Computed values

With DFT-r2SCAN, we obtain for Na3N in Pm-3m a lattice parameter a of 4.705 angstrom. When it is measured, a = 4.725 Å (293 K, diffraction).